CHGNet 0.3.0 (machine-learned potential) gives monoclinic KCr3O8 (C2/m) (-1% axial strain in the [001] direction) an E(ε) − E(0) of 0.111 meV/atom and a uniaxial tensile stress (negative in compression) of -0.227 GPa.
PBE+D3(BJ) gives W3MoSe8 (Pmm2) (+3% biaxial strain in the (010) plane) a longest Mo bond length in the first coordination shell of 2.556 Å and an out-of-plane strain ε⊥ for the (010) orientation of -1.119 %.
PBE gives cubic cesium lead trichloride (ε_biax = +1.6% in the (001) plane, all other strains zero) (remark: without LO-TO splitting) a highest-frequency Γ mode without LO–TO splitting of 112 1/cm.
LDA predicts that rutile SnO2 (P42/mnm) (+1.6% biaxial strain in the (001) plane) has a wavenumber of the lowest-lying optical phonon at the Brillouin zone centre (negative if imaginary) of 110.3 1/cm.
rev-vdW-DF2 predicts that rhombohedral NiTiCl6 (R3) (under biaxial strain of +3% in the (0001) plane) has an out-of-plane strain ε⊥ for the (0001) orientation of -1.127 %.
PET-OMAD-S (machine-learned potential) gives delta′-dititanium nitride an atomic volume of 12.3 A^3/atom. In the lab, it shows a volume of 12.58 Å³/atom (diffraction).
MACE-MPA-0 (machine-learned potential) predicts that trigonal PbSi2Ge3 (P3m1) (under biaxial strain of +1.5% in the (0001) plane) has an E(ε) − E(0) of 3.411 meV/atom and an average in-plane stress (tensile positive) of 1.447 GPa.
PBE predicts that tetragonal silver aluminium telluride (I-42d) (under biaxial strain of +0.75% in the (001) plane) has an out-of-plane strain ε⊥ for the (001) orientation of -0.981 %.
MACE-MPA-0 (machine-learned potential) predicts that monoclinic HfW3Si3Ge (Pm) has a G_VRH of 67.23 GPa, a Young's modulus (Voigt–Reuss–Hill average) of 181.3 GPa, a VRH Poisson's ratio of 0.348, a vL (polycrystal) of 4.885 km s⁻¹, a transverse sound velocity vt of the polycrystalline aggregate of 2.358 km s⁻¹ and an elastic-constant Debye temperature TD of 318.4 K.
HSEsol gives orthorhombic BaPbZrHfO6 (Pmm2) a calculated energy band gap of 4.59 eV.
PW91 gives delafossite PdCoO2 (-0.5% axial strain in the [11-20] direction) a mean Fermi velocity ⟨vF⟩ of 4.571 10⁵ m/s.
PET-MAD-S 1.6 (machine-learned potential) predicts that trigonal YScInN3 (P3m1) has a G_VRH of 105.8 GPa, a Young's modulus (Voigt–Reuss–Hill average) of 263.7 GPa, an elastic tensor component C11 of 337.4 GPa, an elastic tensor component C12 of 98.06 GPa, an elastic tensor component C13 of 83.26 GPa and an elastic tensor component C33 of 351.9 GPa.
r2SCAN gives half-Heusler ZrCoBi (remark: without LO-TO splitting) a highest-frequency Γ mode without LO–TO splitting of 218 1/cm.
rev-vdW-DF2 predicts that SnGe4STe4 (R3m) (+1.6% biaxial strain in the (0001) plane) has an E(ε) − E(0) of 3.532 meV/atom and an average in-plane stress (tensile positive) of 1.326 GPa.
PBEsol predicts that trigonal CdZnTe2 (P3m1) has an E_f of -0.37 eV per atom.
PBEsol gives Ga2PAs (Pmn21) (+1% biaxial strain in the (001) plane) a wavenumber of the lowest-lying optical phonon at the Brillouin zone centre (negative if imaginary) of 72.71 1/cm.
PBEsol predicts that zinc-blende GaSb (F-43m) has an atomic volume of 28.5 A^3/atom.
PBE predicts that orthorhombic Sr2HfTiO6 (Amm2) has a mass per unit volume of 6.101 g/cc, a mean distance to the closest neighbouring atom of 2.086 Å, a unit-cell parameter a of 8.011 Å and a b of 5.784 Å.
PBEsol predicts that fcc lanthanum trihydride (+1% axial strain in the [110] direction) has an atomic volume of 10.4 A^3/atom.
optB86b-vdW gives B1 titanium monocarbide an atomic volume of 10.1 A^3/atom. In the lab, it shows a volume of 10.13 Å³/atom (diffraction).
EAM (force field) predicts that tetragonal PtPdNi2 (I4/mmm) has an incompressibility of 200 GPa.
PBE predicts that tetragonal Hf3SiCN3 (P4mm) has a calculated energy band gap of 0.00 eV.
HSE06 predicts that a sheet of WSeTe has a calculated minimum direct energy gap of 1.949 eV.
PBEsol gives rhombohedral In3AlP2Bi2 (R3m) (fixed In3AlP2Sb2 cell) an electronic DOS in a window of about ±0.2 eV centered on the Fermi energy of 0.151 states/eV per atom.